In the lab, MnB2 (P6/mmm) shows a saturation moment per atom of 0.0833 μB (AlB2 type, bulk magnetic measurements). With AM05, we obtain for AlB2-type manganese diboride (remark: in its own antiferromagnetic order) a net magnetic moment μ of 0.0 Bohr magnetons per atom.
As measured, CrB (Cmcm) has a = 2.978, b = 7.87, c = 2.935 Å (on the paper's own axes). With PBE0, we obtain for CrB (chromium monoboride) (Cmcm, no. 63) an a of 2.896 Å, a lattice parameter b of 7.855 Å and a unit-cell parameter c of 2.932 Å.
Calculations on rhombohedral cesium germanium tribromide (R3m, no. 160) (on the r2SCAN+rVV10 structure) with r2SCAN0 yield a theoretical min. direct gap of 2.30 eV.
Experiment gives RbC8 (Fddd) a = 4.926, b = 8.532, c = 22.471 Å (X-ray diffraction, on the paper's own axes). With r2SCAN0, we obtain for RbC₈ (rubidium graphite) (Fddd, no. 70) an a of 4.927 Å, a lattice parameter b of 8.532 Å and a unit-cell parameter c of 22.578 Å.